Simulation summary

We ran r2SCAN+D3(BJ) on germanium(IV) oxide (GeO2) (P-3m1, #164) and found that its average volume per atom is 10.9 A^3/atom. Experiment gives GeO2 (P42/mnm) a volume of 9.22 Å³/atom (diffraction). We ran HSE03 on HfScAu8Zn2 (P-1, #2) and found that its computed energy gap is 0.00 eV. When BaSrCuO2Se (I4/mmm, #139) (+1% biaxial strain in the (001) plane) is calculated with r2SCAN+SOC, the average volume per atom is 19.3 A^3/atom. We ran BEEF-vdW on Rh2Sb (Fm-3m, #225) and found that its enthalpy of formation is -0.32 eV per atom. We ran GGA-PBEsol on MgScInAl (Pmmm) and found that its N(E) within ~0.2 eV of E_F is 0.331 states/eV per atom, its Fermi velocity averaged over the Fermi surface is 7.079 10⁵ m/s, its polycrystalline shear modulus in the Voigt-Reuss-Hill approximation is 52.96 GPa, its polycrystalline Young's modulus (Hill) is 126.8 GPa, its direction-averaged Drude plasma frequency is 4.893 eV and its orientation-averaged ρλ product is 15.99 10⁻¹⁶ Ω m². When BaPtCu (P-6m2) (on the lattice of BaPtZn) is calculated with r²SCAN, the average nearest-neighbor distance is 2.849 Å and the mean bond length between the Cu site and its 3 nearest neighbours is 2.552 Å. When Nb4Mo3Pt (Pmmm) (+3% biaxial strain in the (001) plane) is calculated with r2SCAN+SOC, the N(E) within ~0.2 eV of E_F is 0.660 states/eV per atom, the strain energy E_s is 27.52 meV atom⁻¹ and the mean in-plane stress σ_∥ (positive = tensile) is 8.453 GPa. We ran rVV10 on h-BN (P63/mmc) (+3% shear strain between [0001] and [1-100]) (remark: doubtful: the differences between the cells may be largely numerical noise or rounding; without LO-TO splitting) and found that its ω_max(Γ) is 1325 1/cm. Experimentally, unstrained BN (hexagonal, AA' stacking, P63/mmc) has a highest zone-centre phonon of 1367 cm⁻¹ (infrared spectroscopy). When LiCuInAlSe4 (I-4, #82) is calculated with vdW-DF3-opt2, the orientationally averaged effective hole mass (harmonic average) is 0.498 m₀ and the ΔH_mix relative to Cu2InAlSe4 (I-4) and Li2InAlSe4 (I-4) is 6.627 meV atom⁻¹. When Zn2Cd2OTe3 (C2) is calculated with r²SCAN, the lowest zone-center optical phonon frequency (negative if imaginary) is 46.40 1/cm. We ran r²SCAN on Ba4Zn2SbAsBi2 (Cm) (on the lattice of Sr4Zn2SbAsBi2) and found that its average nearest-neighbor distance is 2.858 Å and its average distance from the Ba site to its first coordination shell is 3.581 Å. We ran GGA-PBEsol on HfTa2V3C6 (P4mm) and found that its N(E) within ~0.4 eV of E_F is 0.510 states/eV per atom, its polycrystalline shear modulus in the Voigt-Reuss-Hill approximation is 210.1 GPa, its polycrystalline Young's modulus (Hill) is 512.1 GPa, its second-order elastic constant C11 is 581.7 GPa, its second-order elastic constant C12 is 214.1 GPa and its second-order elastic constant C13 is 119.8 GPa. We ran M08-HX on ordered Sc0.5Ga0.25Al0.25N (P4/mmm, #123) (at 7.5 GPa) and found that its computed lowest direct band-gap energy E_dir is 4.741 eV. When Ta2NbWRu2 (Cmmm, #65) (at 5 GPa) is calculated with HSE, the lowest zone-center optical phonon frequency (negative if imaginary) is 104.8 1/cm. When Ag3In2 (P-3m1, #164) is calculated with MS1 (remark: doubtful: it includes the strain energy of another functional's geometry), the enthalpy of formation is -0.06 eV per atom. We ran r²SCAN on Mg2RuZn (Imm2, #44) and found that its enthalpy of formation is -0.07 eV per atom.